- Sn2MnSe3S3 (Cm, no. 8), +0.5% biaxial strain in the (001) plane: HSE magnetic moment per atom 0.33 μB per atom
- PtCo2Pd (P3m1, no. 156): GGA-PBEsol magnetic moment per atom 1.03 μB per atom
- Co2Ni2Cu3 (Imm2, no. 44): DFT-LDA magnetic moment per atom 0.56 μB per atom
- monoclinic iron(III) niobate (P2/c, no. 13), +1% biaxial strain in the (001) plane: mBJ magnetic moment per atom 0.83 μB per atom
- CrPd3 (I4/mmm, no. 139), at 7.5 GPa: TM magnetic moment per atom 0.68 μB per atom
- Pt4Ni3 (R3), spins alternating (0001) planes: HSE magnetic moment per atom 0.00 μB per atom
- CoPb2 (C2/m, no. 12): HSE03 (remark: doubtful: it relaxed to a cell whose proportions differ from the given one's by over 8%) magnetic moment per atom 0.64 μB per atom
- BaFeTeO6 (P312, no. 149): rSCAN magnetic moment per atom 0.22 μB per atom
- NbRu2Fe (P4/mmm, no. 123): WC magnetic moment per atom 1.02 μB per atom
- Fe5SbAs3 (Imm2, no. 44), +6.75% shear strain between [001] and [100]: HSE magnetic moment per atom 1.39 μB per atom
- L10 PtFe, +0.8% biaxial strain in the (001) plane: GGA-PBEsol (remark: not the ground state) magnetic moment per atom 0.00 μB per atom [measured: unstrained PtFe (P4/mmm): net moment 1.7 μB/atom]
- Heusler FeCo2Ge (Fm-3m), -1% biaxial strain in the (001) plane: mBEEF magnetic moment per atom 1.50 μB per atom [measured: unstrained FeCo2Ge (full-Heusler, Fm-3m): saturation moment per atom 1.435 μB]